According to LDA, neutral V(Hg) (site 1 of 2) in Zn4Hg3S7 [I-4m2] (relative to the pure elements, supercell of 28 atoms) (remark: doubtful: it includes the strain energy of another functional's geometry) has an energy of formation of 3.27 eV. According to PET-MAD-S 1.6 (machine-learned potential), W3MoNb4B4 [Cm] has a mean atomic volume of 12.9 Å³/atom. At the EV93 level, neutral V(Cs) (site 2 of 2) in LiNa3Cs2As2 [Pm] (calculated in a cell of 32 atoms) (remark: doubtful) shows a net magnetic moment of the simulation cell (spin only) of 0.495 μB and a highest spin magnetic moment among all atomic sites of 0.062 μB. At the r2SCAN+D3(BJ) level, an AlYCO(11-20) slab [P63mc] (3.4 Å thin film) shows an electron affinity χ of 1.81 eV. According to LDA, a neutral P-on-Al antisite (site 1 of 2) in In3GaAl2P6 [Pm] (24-atom cell, from the pure elements) (remark: doubtful: it includes the strain energy of another functional's geometry) has an energy of formation of 2.90 eV. At the HSE06 level, ordered Ga0.125Al0.875Sb [Pmm2] shows a calculated bandgap of 1.50 eV. According to BEEF-vdW, neutral V(Si) in a sheet of Ti2SiAsTe2 (calculated in a cell of 24 atoms) has a vacuum work function of 4.81 eV. According to HSE06, a ZnCuTi4(110) slab [P4/mmm] (8.2 Å thin film) has a vacuum work function of 4.32 eV. According to r2SCAN, a Bi4In2Ba3(010) slab [C2/m] (7.4 Å thin film) has an average nearest-neighbor distance ⟨dNN⟩ of 3.147 Å, a slab thickness d between the centres of the outermost atoms of 5.503 Å and a minimum atomic pair distance r_min of 2.948 Å. According to HISS+SOC, a K2HOBr(100) slab [P21/m] (6.3 Å thin film) (remark: doubtful: it includes the strain energy of another functional's geometry) has a surface energy γ of 0.20 J/m2. According to vdW-DF2, a neutral Sb-on-As antisite (site 2 of 3) in GaAlAsSb [P1] (36-atom cell) has a calculated largest energy gap near the Fermi level of 0.285 eV and a calculated energy separation between the highest filled and lowest empty states of 0.285 eV. According to PBEsol, PdCa3Ba [P63/mmc] has an incompressibility of 17 GPa. At the r2SCAN level, PtPdV6Si4 [Pm] shows a calculated bandgap of 0.00 eV. According to HSE06, a La2MgCa(110) slab [P4mm] (7.8 Å thin film) (remark: doubtful: it includes the strain energy of another functional's geometry) has a surface energy γ of 0.65 J/m2. According to r2SCAN, a Cu2Co3(10-11) slab [R-3m] (4.3 Å thin film) has a calculated bandgap of 0.00 eV. According to PET-MAD-S 1.6 (machine-learned potential), Mg3Bi2 [R-3c] has an incompressibility of 32 GPa. As measured, Mg3Bi2 (trigonal CaAl2Si2-type, P-3m1) has a bulk modulus of 37 GPa (300 K, equation of state fit to powder XRD).